Calculated properties

Q: What does r2SCAN give for Sr2ScAsS2 (I4/mmm, no. 139)?
A: The net magnetic moment is 0.00 μB/atom.

Q: What does r2SCAN+rVV10 give for NaBaRh4As4 (Cmmm, no. 65)?
A: The width of the hyperbolic range of photon energy is 0.00 eV, the chroma C* is 3, the lightness L* is 72, the redness a* is -2, the yellowness b* is 2 and the least plasma energy over polarisations is 3.15 eV.

Task: estimate the r2SCAN result for barium titanate (BaTiO3) (R3m, no. 160).
Answer: volume 26.9 Å³/atom
Experimentally, BaTiO3 (Pm-3m) has a volume of 13.61 Å³/atom (diffraction).

Task: estimate the r2SCAN result for NaAsS2 (P2_1, no. 4).
Answer: volume 23.7 Å³/atom
As measured, NaAsS2 (P21/c) has a volume of 23.00 Å³/atom (diffraction).

Q: What does HSE06 give for TbCuS2 (P21/c) (remark: 4f levels left out)?
A: The theoretical band gap is 2.19 eV.

Q: What does r2SCAN give for La6YTh (Fm-3m, no. 225)?
A: The formation energy is 0.04 eV/atom.

Task: estimate the a learned potential result for LiIr (R3m, no. 160) (pair: Ir Li).
Answer: cost of the cheapest exchange of two atoms by a learned potential, in cells that it relaxed and DFT didn't 1.44 eV and height of the lowest other order in the smallest cells, or in any if it lies clearly below the crystal, by a learned potential, in cells that it relaxed and DFT didn't 218 meV per atom

Task: estimate the r2SCAN result for LiReAl2 (I4/mmm, no. 139).
Answer: net magnetic moment 0.00 μB/atom